Formula  Symmetry  System  experiment  Method  Remark  Result
Hg6MgV  #187  -  -  DFT-PBE  -  mean density of states in a window of roughly ±0.2 eV centred on EF 0.649 states/eV per atom; spin polarisation in the vicinity of the Fermi level 39.86 %; largest local magnetic moment (spin contribution) 2.863 μ_B
C2TaV  #166  +1.5% uniaxial strain along [0001]  -  DFT-PBE  -  mean density of states in a window of roughly ±0.2 eV centred on EF 0.416 states/eV per atom; average vF 4.793 10⁵ m/s; strain energy 3.358 meV/atom; longitudinal stress in uniaxial tension (+) or compression (−) 7.106 GPa
BC3CoSc3  #8  +0.75% uniaxial strain along [100]  -  PET-OMat-S (machine-learned potential)  -  strain energy 0.481 meV/atom; longitudinal stress in uniaxial tension (+) or compression (−) 1.812 GPa
N3Nb2Zr  #164  on the lattice of TaNb2N3  -  DFT-PBE  -  calculated electronic band gap 0.0 eV
AlInNSb  #160  -  -  PET-MAD-S 1.6 (machine-learned potential)  -  compression modulus 69 GPa
wurtzite aluminum nitride  #186  -0.75% uniaxial strain along [11-20]  unstrained AlN (P63mc): volume = 10.43 Å³/atom (diffraction)  MACE-MPA-0+D3(BJ) (machine-learned potential)  -  atomic volume 10 Å³/atom
SnTa  #164  -  -  DFT-PBE  -  atomic volume 25 Å³/atom
TlCaCl3  Pm-3m  -  -  DFT (LDA)  -  VRH Poisson's ratio 0.327; longitudinal wave velocity of the polycrystalline aggregate 3.568 km/s; vt (polycrystal) 1.808 km/s; ΘD (elastic) 199.2 K
Co2FeMnNi4  #25  +3.6% uniaxial strain along [001]  -  DFT-PBEsol  -  net spin moment 1.4 μB per atom
Fe2NiPt  #65  -3% uniaxial strain along [001]  -  DFT-PBEsol  -  calculated electronic band gap 0.0 eV
As2Sb2SeTe5  #6  +1% biaxial strain in the (001) plane, other dimensions held  -  GW (G₀W₀@PBE)  doubtful: the k-points may have missed a band edge, or a crossing of bands  calculated Eg^dir 0.322 eV
Mo2S3Te  P-6m2  +1% biaxial strain in the (0001) plane  -  PBE+D3(BJ)  -  atomic volume 19 Å³/atom
KLaHf2O6  Pmm2  -  -  DFT (LDA)  doubtful: it includes the strain energy of another functional's geometry  formation enthalpy -3.6 eV per atom
Ga4Te3S  P3m1  -  -  PBE+D3(BJ)  -  hole effective mass mh* harmonically averaged over directions 0.300 m0; shear modulus (VRH average) 17.61 GPa; E_Hill 44.04 GPa; elastic stiffness coefficient c11 76.99 GPa; elastic stiffness coefficient c12 20.78 GPa
InSbSe3  #160  -  -  DFT-PBEsol  -  atomic volume 24 Å³/atom
strontium disilicide (SrSi2)  #191  -  SrSi2 (P4332): volume = 23.26 Å³/atom (diffraction)  PET-OMAD-S (machine-learned potential)  -  atomic volume 22 Å³/atom